cubic SnLiMg (F-43m) / PET-OMat-S (machine-learned potential) / V/N: 21.9 Å³ per atom
tetragonal Cu2CoTi (P4mm) / PBEsol (remark: doubtful) / average DOS within approximately ±0.2 eV of the Fermi level: 0.564 states/eV per atom
orthorhombic ZnSiO3 (Ibam), initialized in the C2/c phase / rigid-ion Morse (force field) / V/N: 14.1 Å³ per atom; vs experimental value: ZnSiO3 (C2/c): volume = 11.05 Å³/atom (diffraction)
rhombohedral NiBaSe2 (R-3m) / PBEsol / V/N: 23.5 Å³ per atom
ScInN2 (P4/mmm) / PBE / configurational energy (C2/m ordering taken as zero): 21.87 meV per atom
trigonal GaAl5P6 (P31m) / PBE / Voigt–Reuss–Hill shear modulus: 46.18 GPa / polycrystalline Young's modulus (Hill): 116.6 GPa / stiffness matrix element C11: 149.4 GPa / stiffness matrix element C12: 54.66 GPa / stiffness matrix element C13: 39.41 GPa
monoclinic ZrHfSe2Te2 (P2/m) / vdW-DF-cx / average DOS within approximately ±0.2 eV of the Fermi level: 0.155 states/eV per atom
rhombohedral AlBiS3 (R3c) / PBEsol / D_calc: 5.269 g cm⁻³ / avg. NN distance r_NN: 2.458 angstrom / a: 6.620 angstrom / lattice parameter c: 16.55 angstrom / ⟨d_NN⟩ (Al site, 6-fold coordination): 2.437 angstrom
monoclinic ZrTi2CrN4 (P2/m) / PBEsol / average DOS within approximately ±0.2 eV of the Fermi level: 0.481 states/eV per atom / DOS spin polarization near E_F: 1.55 % / largest local spin magnetic moment μ_spin: 1.780 Bohr magnetons
tetragonal TiLuO2S (P4/mmm) / MACE-MPA-0 (machine-learned potential) (remark: without LO-TO splitting) / top zone-centre optical mode: 523 cm⁻¹
trigonal WTiN (P3m1), uniaxially strained by +1.5% along [0001] / revTPSS / average DOS within approximately ±0.2 eV of the Fermi level: 0.436 states/eV per atom / average electron speed at the Fermi level: 5.250 10⁵ m/s
orthorhombic AlB2P3 (Cmcm), at a pressure of 2 GPa / HSE06@PBE / theoretical minimum vertical band gap: 0.970 eV
trigonal ordered CdS0.5Se0.5 (P3m1), P3m1 chemical order, 50% hetero-pairs / PBEsol / V/N: 26.5 Å³ per atom
orthorhombic TiZrPb2O6 (Pmm2), uniaxially strained by -1% along [001] / PBE (remark: doubtful) / orientationally averaged effective hole mass (harmonic average): 0.568 m₀
orthorhombic Ti3NbSi4 (Pmmm), (100)-plane biaxial strain: +1.5% / PW91 / V/N: 15.3 Å³ per atom
trigonal Nb3Ti3C2N4 (P3m1) / LDA (remark: doubtful) / average DOS within approximately ±0.4 eV of the Fermi level: 0.361 states/eV per atom
tetragonal Mo2Nb (I4/mmm) / PBE / minimum optical phonon frequency ω_min at the Γ point (imaginary modes negative): 188.6 cm⁻¹
tetragonal HfCrCN (P4/mmm) / PBE / magnetization M: 0.57 μ_B/atom
orthorhombic ordered Ga0.75Al0.25As (Amm2), at a pressure of 6 GPa / GW (G0W0@PBE) / theoretical band gap: 1.64 eV; vs experimental value: Ga0.75Al0.25As (alloy, F-43m): band gap = 1.81 eV (film, 300 K, direct, reflectivity)
Ag2InGaTe4 (Fmm2) / SevenNet-l3i5 (machine-learned potential) / V/N: 33.5 Å³ per atom
tetragonal ZrSrO2Te (P4/mmm) / PBEsol / stiffness matrix element C33: 136.8 GPa / stiffness matrix element C44: 19.36 GPa / Hill-averaged Poisson ratio: 0.277
vacancy-ordered double perovskite SnCs2I6 / revPBE / electron effective mass m*: 0.47 m₀
LiYCu4 (F-43m) / LDA (remark: without LO-TO splitting) / top zone-centre optical mode: 357 cm⁻¹
orthorhombic BiSbO4 (Cmmm), at a pressure of 12 GPa / PBEsol (remark: without LO-TO splitting) / top zone-centre optical mode: 760 cm⁻¹; vs experimental value: BiSbO4 (C2/c) at ambient pressure: highest zone-centre phonon = 783 cm⁻¹ (powder, Raman)
tetragonal Ni4Pd2PtCo (P4mm) / PET-OMat-S (machine-learned potential) / enthalpy of formation: 0.00 eV per atom
hexagonal NbRuS4 (P-6m2) / PET-OMat-S (machine-learned potential) (remark: doubtful: it includes the strain energy of another functional's geometry) / enthalpy of formation: -0.58 eV per atom
orthorhombic RuSe2 (Pnnm) / PBEsol / elastic Debye temperature θ_D: 419.9 K
baddeleyite-type TiO2 (P21/c), at 16 GPa / Buckingham (force field) / V/N: 9.0 Å³ per atom; vs experimental value: TiO2 (P21/c) at ambient pressure: volume = 8.68 Å³/atom (diffraction)
cubic perovskite TiSrO3, shear strain of +1.5% between the [110] and [001] directions / PBEsol (remark: doubtful) / minimum optical phonon frequency ω_min at the Γ point (imaginary modes negative): -83.66 cm⁻¹
orthorhombic CuAgO (Cmcm), (100)-plane biaxial strain: +3% / PET-OMat-S (machine-learned potential) / strain energy: 3.454 meV per atom / average in-plane normal stress (+ tensile, − compressive): 1.069 GPa
tetragonal MnPt (P4/mmm) / PBEsol (remark: doubtful: the run may have ended in a false, metastable or unconverged electronic or spin state) / average DOS within approximately ±0.4 eV of the Fermi level: 0.591 states/eV per atom / largest local spin magnetic moment μ_spin: 3.445 Bohr magnetons; vs experimental value: ordered moment = 4.3 μB (for Mn, neutron diffraction)
rhombohedral Si2CGe (R3m), (0001)-plane biaxial strain: +1.6% / PBEsol / average DOS within approximately ±0.2 eV of the Fermi level: 0.199 states/eV per atom